First-principles data

r2SCAN run on AlPd₆Sc (Fm-3m) finished: mass per unit volume = 9.78 g/cc, cohesive energy = 4.75 eV atom⁻¹, D(EF) = 0.61 per eV per atom
r2SCAN run on Sc6Be16Si7 (Fm-3m) finished: mean atomic volume = 12 A^3/atom
r2SCAN run on RuMn₃C (P-4m2) finished: mean atomic volume = 12 A^3/atom
PBE run on Li3BiSe3 (P63) finished: mean atomic volume = 28 A^3/atom
r2SCAN run on MnCo₂CaO₆ (P-6c2) finished: mass per unit volume = 4.55 g/cc, signed distance to the hull of all other phases (positive above) = 10 meV/atom, cohesive energy = 5.18 eV atom⁻¹
r2SCAN run on CrSeCl (I41md) finished: formation energy = -1.1 eV atom⁻¹
r²SCAN+rVV10 run on CdNa₂Ge₂S₆ (Fdd2) finished: mean atomic volume = 24 A^3/atom; vs experiment: CdNa2Ge2S6 (Cc): volume = 23.93 Å³/atom (293 K, diffraction)
r²SCAN+rVV10 run on CrMn₂NaO₆ (C2/m) finished: mass per unit volume = 4.08 g/cc, signed distance to the hull of all other phases (positive above) = 35 meV/atom, cohesive energy = 5.06 eV atom⁻¹
r2SCAN run on Na6UMg2P (Pmmn) (remark: the magnetic order is undecided) finished: magnetic moment = 0.3 Bohr magnetons per atom
HSE06 run on BaNaP (P-62m) finished: theoretical Eg (direct) = 1.55 eV, mass per unit volume = 3.74 g/cc, signed distance to the hull of all other phases (positive above) = -76 meV/atom
r2SCAN run on fluorite-type barium dichloride, without spin polarization finished: mean atomic volume = 33 A^3/atom; vs experiment: BaCl2 (Fm-3m): volume = 32.95 Å³/atom (diffraction)
r²SCAN+rVV10 run on Mo₅K₂O₁₅ (P2₁/m) finished: mass per unit volume = 4.41 g/cc, signed distance to the hull of all other phases (positive above) = 9 meV/atom, cohesive energy = 5.60 eV atom⁻¹, D(EF) = 0.06 per eV per atom